According to DFT (PBEsol), Ca3La6B2CSn3 [C2/m] has an average volume per atom of 27.1 Å³/atom.

At the r2SCAN meta-GGA level, La5Ag4 [C2/m] shows an average volume per atom of 30.1 Å³/atom.

According to DFT (PBEsol), ZrSiSe4 [I41/a] has an average volume per atom of 21.7 Å³/atom.

At the HSE06 hybrid DFT level, NaLi3Mn2Br4Cl4 [Pm] shows an average volume per atom of 23.3 Å³/atom.

At the HSE06 hybrid DFT level, Al2PBi [I-42d] shows an average volume per atom of 25.4 Å³/atom.

At the r2SCAN meta-GGA level, B8P2As2BiSb3 [Pm] shows an average volume per atom of 15.7 Å³/atom.

At the SevenNet-l3i5 (machine-learned potential) level, RhCu [I41/amd] shows an average volume per atom of 13.1 Å³/atom.

At the PET-OMat-S (machine-learned potential) level, Ti2Mo3 [R-3m] shows an average volume per atom of 15.9 Å³/atom.

According to r²SCAN+SOC, SrCuGa2Al [I-4m2] has an average volume per atom of 19.7 Å³/atom.

According to r2SCAN meta-GGA, Cu3Sn2Bi [P63/mmc] has an average volume per atom of 19.6 Å³/atom.

At the MACE-MPA-0 (machine-learned potential) level, MnFe6Ge6 [P6/mmm] shows an average volume per atom of 13.5 Å³/atom.

At the MACE-MPA-0 (machine-learned potential) level, NiCuSb2 [P-3m1] shows an average volume per atom of 18.7 Å³/atom. As measured, it has a volume of 18.26 Å³/atom (diffraction).